r²SCAN+D4 gives Pd an isotropic shear modulus of 60.1 GPa, an isotropic Young's modulus of 163 GPa, an isotropic Poisson's ratio of 0.357, an elastic constant C11 of 243 GPa, an elastic constant C12 of 164 GPa and an elastic constant C13 of 164 GPa. As measured, Pd (Fm-3m) has a shear modulus of 43.5 GPa (fcc), a Young's modulus of 115 GPa, a Poisson's ratio of 0.39 (fcc, 298 K, annealed), a C11 of 227.1 GPa (single crystal, 300 K) and a C12 of 176 GPa (cubic, single crystal, 298 K, adiabatic). HSE06+D3 predicts that Ba3NiTa2O9 (space group P-3m1) has a formation energy of -3.0 eV/atom. BEEF-vdW gives HgIn2Te4 (space group I-42m) an elastic constant C33 of 29.1 GPa, an elastic constant C44 of 14.6 GPa and an elastic constant C66 of 21.1 GPa. As measured, it has a C33 of 44.7 GPa (defect stannite, single crystal, ultrasonic pulse superposition), a C44 of 21.4 GPa (defect stannite, single crystal, 77 K, ultrasonic) and a C66 of 24.1 GPa (defect stannite, single crystal, ultrasonic pulse superposition). HSE06 predicts that Bi2CdS4 (space group C2/m) (cell and ions relaxed in r2SCAN+rVV10) has a theoretical band gap of 2.0 eV. HSE06 predicts that Na3Si17 (space group Fd-3m) has a lattice constant a of 14.701 Å. Experiment gives it a = 14.717 Å (single crystal, X-ray diffraction from). AM05 predicts that TaV2 Laves phase (space group Fd-3m) has a spin moment of Ta of 0.00 μB and a spin moment of V of 0.00 μB. r²SCAN0 gives tetragonal U3Si a formation energy of -0.7 eV/atom. In the lab, it shows a formation enthalpy of -100 kJ/mol (fluorine bomb calorimetry). rev-vdW-DF2 predicts that γ-CsPbI3 (space group Pnma) has a theoretical least direct gap of 1.82 eV.